hexagonal CrSi2 ((0001) plane strained biaxially by -0.75%) was studied in r2SCAN, where its volume per atom equals 11.5 A^3/atom. Experimentally, unstrained CrSi2 (P6422) has a volume of 12.02 Å³/atom (diffraction). cubic perovskite KMgF3 in Pm-3m ((110) plane strained biaxially by -1%) was studied in PBE, where its lowest optical-branch frequency at the BZ center (negative for an imaginary mode) equals 142.5 cm-1, its one-third of the trace of the high-frequency dielectric tensor equals 2.057 and its direction-averaged n(0) equals 1.434. Experimentally, unstrained KMgF3 (Pm-3m) has an electronic permittivity of 1.85 (single crystal, infrared reflectivity at room temperature) and a refractive index of 1.392 (at 589 nm). Within WC, hexagonal Ir2Si (iridium silicide) in P6_3/mmc (external pressure of 20 GPa) is found to have a density of states N(E) averaged over approximately EF ± 0.2 eV of 0.452 states/eV per atom. orthorhombic Hf2CoIr3Si4 (hafnium cobalt iridium silicide) in C222 was studied in PBE, where its density of states N(E) averaged over approximately EF ± 0.2 eV equals 0.421 states/eV per atom. Within r2SCAN+rVV10, tetragonal Mn-Fe-Ni compound Mn2FeNi9 in P4/mmm is found to have a density of states N(E) averaged over approximately EF ± 0.4 eV of 0.546 states/eV per atom, a spin polarisation near the Fermi level of -40.50 % and a largest on-site spin moment of 3.652 μB. Within MACE-MPA-0 (machine-learned potential), cubic Cu4ICl3 in P-43m ((111) plane strained biaxially by -3%) is found to have a volume per atom of 21.4 A^3/atom. Within PET-OMat-S (machine-learned potential), tetragonal Sr2NbTiO6 (strontium niobium titanium oxide) in P4/mmm ((001) plane strained biaxially by -0.5%) is found to have a strain energy of 0.714 meV atom⁻¹ and an average of the two in-plane principal stresses (tension taken as positive) of -1.784 GPa. Within PBE, Li2ZrF6 in P-31m (remark: doubtful) is found to have a hole effective mass (harmonic mean over directions) of 2.235 m_0. CaPbTi2O6 in P4/mmm was studied in r2SCAN, where its ΔEf equals -3.00 eV per atom. Within PBEsol, monoclinic PbSi2Ge3 in Cm is found to have an a of 17.96 Å, a unit-cell edge length b of 4.054 Å, a length of lattice vector c of 8.225 Å, a density of 5.492 g cm⁻³, an average nearest-neighbor distance ⟨dNN⟩ of 2.444 Å and a lattice angle β of the conventional cell of 103.6 °. Within PBEsol, cubic Zr-Nb compound ZrNb2 in Fd-3m is found to have a density of states N(E) averaged over approximately EF ± 0.2 eV of 1.784 states/eV per atom, a G_VRH of 29.99 GPa, an E_Hill of 84.33 GPa, an elastic constant C11 of 185.1 GPa, an elastic constant C12 of 132.0 GPa and an elastic constant C44 of 32.55 GPa. Within PBE, 3C-SiC (uniaxial [001] strain of -1%) is found to have a volume per atom of 10.4 A^3/atom. Experiment gives unstrained SiC (F-43m) a volume of 10.35 Å³/atom (diffraction). Within PBEsol, ScInN2 in R-3m is found to have a conduction-band effective mass of 0.71 m_0. Within PET-OMat-S (machine-learned potential), trigonal PtNi3GeSi in P3m1 is found to have a ΔEf of -0.39 eV per atom. Within LDA, tetragonal MgGeO2 in P4/nmm is found to have a theoretical energy band gap of 1.33 eV. rhombohedral AgAsO3 in R3m was studied in WC, where its volume per atom equals 13.8 A^3/atom. As measured, AgAsO3 (Pca21) has a volume of 13.57 Å³/atom (diffraction). Na4Br3Cl in Pm-3m (on the lattice of Ag4Br3Cl) was studied in PBE, where its average nearest-neighbor distance ⟨dNN⟩ equals 2.897 Å and its Na-site bond length averaged over the 6 nearest neighbours equals 2.897 Å. Within PBEsol, tetragonal Mn3NiN (manganese nickel nitride) in P4/mmm (uniaxial [110] strain of +0.5%) is found to have a magnetic moment per atom of 0.91 μB per atom. trigonal Al2NP in P3m1 was studied in PBEsol, where its bulk modulus B equals 117 GPa. tetragonal Ru-Pd-Al compound RuPdAl2 in P4/mmm was studied in SevenNet-0 (machine-learned potential), where its lowest optical-branch frequency at the BZ center (negative for an imaginary mode) equals 94.37 cm-1. Within PET-OMat-S (machine-learned potential), GaS in I4/mcm (at 2 GPa) is found to have a volume per atom of 20.5 A^3/atom. Measurements on GaS (P63/mmc) at ambient pressure find a volume of 21.57 Å³/atom (diffraction). SnSi7 in R3 (at 4.5 GPa) was studied in PBEsol, where its volume per atom equals 18.2 A^3/atom. Within MACE-MPA-0 (machine-learned potential), Ge9Si5 in R3m (+0.8% biaxial strain in the (0001) plane) is found to have a strain energy of 1.452 meV atom⁻¹ and an average of the two in-plane principal stresses (tension taken as positive) of 1.288 GPa. Sr2ZrTiO6 in I4/m (at 8 GPa) was studied in r2SCAN+rVV10, where its theoretical smallest direct gap equals 3.336 eV. monoclinic NiPdSi2 (nickel palladium silicide) in P2_1 ((100) plane strained biaxially by +4.5%) was studied in PET-OMat-S (machine-learned potential), where its volume per atom equals 13.5 A^3/atom. An ultrathin sheet of Sn2SSe (+3.2% in-plane uniaxial strain perpendicular to the shortest lattice vector, other dimensions fixed) was studied in PBEsol, where its theoretical smallest direct gap equals 1.209 eV. Within PET-OMAD-S (machine-learned potential), trigonal Ga2NP in P3m1 ((0001) plane strained biaxially by -1.2%) is found to have a volume per atom of 15.2 A^3/atom. Within PBE, Pt6GeSi2 in P31m (at 2 GPa) is found to have a density of states N(E) averaged over approximately EF ± 0.2 eV of 0.180 states/eV per atom. Within PBEsol, gamma-TiH in P4_2/mmc is found to have a density of states N(E) averaged over approximately EF ± 0.2 eV of 0.576 states/eV per atom and a Fermi velocity averaged over the Fermi surface of 2.476 10⁵ m/s. Within r2SCAN+rVV10, trigonal NbSnS2Se2 in P3m1 ((0001) plane strained biaxially by +1.6%) is found to have a density of states N(E) averaged over approximately EF ± 0.2 eV of 0.429 states/eV per atom. Sc2InGaO6 in R3 was studied in r2SCAN, where its conduction-band effective mass equals 0.44 m_0. Within TPSS, tetragonal perovskite BaTiO3 (remark: doubtful) is found to have a conduction-band effective mass of 0.66 m_0. Measurements on it find an electron mass of 6.5 m_e.